First-principles data

## CaF$_2$ (calcium fluoride) [P4$_2$/mnm, #136]
r²SCAN results
volume: 16 Å³/atom
experiment: CaF2 (Fm-3m): volume 13.59 Å³/atom (diffraction)

## Ag2 Cs6 Ta3 Te12 [Fddd, #70], spin polarisation off
r2SCAN+rVV10 results
volume: 42 Å³/atom